crystal	symmetry	system	method	remark	result	experiment
stannite Cu2CdSnSe4	I-42m	+2% biaxial strain in the (001) plane	DFT (PBE)	-	lattice parameter a 6.027 Å; c lattice constant 11.29 Å; calculated density 5.457 g/cc; average nearest-neighbor distance 2.508 Å; shortest Cu–neighbor distance in the first coordination shell 2.455 Å; first-shell Cu bond distance (max.) 2.455 Å	unstrained Cu2CdSnSe4 (I-42m): a = 5.834, c = 11.404 Å (experimental column); unstrained Cu2CdSnSe4 (tetragonal, I-42m): density 5.75 g/cm³ (experimental)
TaMoCN	P3m1	+2.4% shear strain between [0001] and [1-100]	revTPSS	-	density of states N(E) averaged over approximately EF ± 0.2 eV 0.261 states/eV per atom; mean carrier speed at the Fermi energy 3.569 10⁵ m/s	-
SnS2	I4/m	-0.75% uniaxial strain along [001]	DFT (PBEsol)	-	direction-averaged hole mass mh (harmonic mean) 0.690 m_e; ΔE vs. the undeformed cell 0.385 meV atom⁻¹; uniaxial tensile stress (negative in compression) -0.614 GPa	-
NaLiY2S4	P1	P1 order	DFT (PBEsol)	doubtful: it relaxed to a cell whose proportions differ from the given one's by over 8%	volume 20.7 Å^3/atom	-
InAlPAs	Pmm2	at 1 GPa	GW (G₀W₀@LDA)	-	theoretical lowest direct band-gap energy E_dir 1.336 eV	-
PbSnSb2	R3m	-	PBE+D3(BJ)	-	heat of formation 0.18 eV atom⁻¹	-
In4NPAs2	R3m	-	vdW-DF-cx	-	density of states N(E) averaged over approximately EF ± 0.2 eV 0.093 states/eV per atom	-
B2NP	Ima2	-	HSE06@PBE	-	theoretical band gap 1.18 eV	-
Ruddlesden-Popper strontium orthotitanate	I4/mmm	at 4 GPa	DFT (PBE)	-	elastic stiffness constant C33 259.1 GPa; elastic stiffness constant C44 68.50 GPa; Poisson's ratio from the Hill-averaged bulk and shear moduli 0.267; speed of sound (longitudinal, polycrystalline) 7.059 km s⁻¹; polycrystalline transverse sound velocity 3.980 km s⁻¹; θD from elastic constants 553.0 K	-
Hf2SnGeO8	Immm	-2.4% biaxial strain in the (001) plane	DFT (PBE)	-	first-shell Sn bond distance (max.) 2.096 Å; lattice strain Δd/d0 of the (001) planes 0.639 %	-
rhombohedral aluminum carbide	R-3m	-	PET-MAD-S 1.6+D3(BJ) (machine-learned potential)	without LO-TO splitting	ω_max(Γ) 884 cm-1	highest zone-centre phonon 864 cm⁻¹ (the highest of six Raman-active modes, at room temperature, by Raman spectroscopy, on a powder)
CdMnSe2	Pm	+3% biaxial strain in the (100) plane, other dimensions held	DFT (LDA)	-	net magnetic moment μ 0.00 μB/atom	-
Ta3TiB4	Pm-3m	-	rSCAN	-	volume 11.9 Å^3/atom	-
Hg2Zn5S6Te	R3m	+2% biaxial strain in the (0001) plane	DFT (PBEsol)	-	lattice parameter a 4.026 Å; c lattice constant 67.61 Å; calculated density 5.500 g/cc; average nearest-neighbor distance 2.389 Å; shortest Zn–neighbor distance in the first coordination shell 2.296 Å; first-shell Zn bond distance (max.) 2.625 Å	-
Sc2PCl	Fmmm	at 3 GPa	DFT (PBEsol)	-	density of states N(E) averaged over approximately EF ± 0.2 eV 0.608 states/eV per atom	-
Ni3Pd	Fm-3m	-	DFT (PBE)	-	lowest zone-center optical phonon frequency (negative if imaginary) 164.3 cm-1	-
bismuth-IV	Cmce	+0.75% biaxial strain in the (100) plane	DFT (PBEsol)	-	first-shell Bi bond distance (max.) 3.635 Å; lattice strain Δd/d0 of the (100) planes -0.804 %	-
Rh3Si2	P-3m1	+1.5% biaxial strain in the (10-10) plane	DFT (PBE)	-	density of states N(E) averaged over approximately EF ± 0.2 eV 0.254 states/eV per atom	-
vacancy-ordered double perovskite potassium hexabromostannate	Fm-3m	+1.5% biaxial strain in the (001) plane	MACE-MPA-0+D3(BJ) (machine-learned potential)	-	ΔE vs. the undeformed cell 0.644 meV atom⁻¹; mean in-plane stress σ∥ (positive = tensile) 0.215 GPa	-
LaLi2In	Fm-3m	-	PET-OMat-S (machine-learned potential)	-	lowest zone-center optical phonon frequency (negative if imaginary) 92.96 cm-1	-
ordered Ga0.6Al0.4P	I-4m2	on the lattice of Ga3Al2As5	WC	-	theoretical band gap 1.07 eV	-
SrSc2NbO6	R32	-	DFT (r2SCAN)	doubtful: it includes the strain energy of another functional's geometry	heat of formation -3.14 eV atom⁻¹	-
GeVCSn	R3m	-	rev-vdW-DF2	-	lattice parameter a 3.142 Å; c lattice constant 25.13 Å; calculated density 5.897 g/cc; average nearest-neighbor distance 2.190 Å; shortest Sn–neighbor distance in the first coordination shell 2.367 Å; first-shell Sn bond distance (max.) 2.367 Å	-
cubic cesium lead bromide	Pm-3m	-	GW (G₀W₀@PBE)	-	theoretical band gap 2.42 eV	-
Ag3Cd	Pnnm	+1% biaxial strain in the (100) plane, other dimensions held	DFT (PBEsol)	-	density of states N(E) averaged over approximately EF ± 0.2 eV 0.276 states/eV per atom; ΔE vs. the undeformed cell 2.265 meV atom⁻¹; mean in-plane stress σ∥ (positive = tensile) 2.250 GPa	-
geikielite (magnesium titanate)	-	-	DFT (PBEsol)	-	theoretical lowest direct band-gap energy E_dir 3.652 eV	band gap 3.7 eV (298 K)
TiFe	Pm-3m	-	DFT (LDA)	-	density of states N(E) averaged over approximately EF ± 0.2 eV 0.323 states/eV per atom; mean carrier speed at the Fermi energy 4.486 10⁵ m/s	-
TaPtS4	P2/m	-	r²SCAN+D3(BJ)	-	volume 19.9 Å^3/atom	-
HfSiN2O	Cc	-	DFT (PBEsol)	-	heat of formation -1.88 eV atom⁻¹	-
LiNi2P2O8	P21/c	-	DFT (r2SCAN)	-	net magnetic moment μ 0.23 μB/atom	-
ScMn3B4O12	R32	-	PBE+U	-	maximum site-projected spin moment 4.100 Bohr magnetons	-
WVS3Te	P3m1	-	PBE+D3(BJ)	-	calculated density 6.913 g/cc; average nearest-neighbor distance 2.436 Å; lattice parameter a 3.243 Å; c lattice constant 12.09 Å; mean distance between the vanadium site and the 6 closest atoms 2.370 Å	-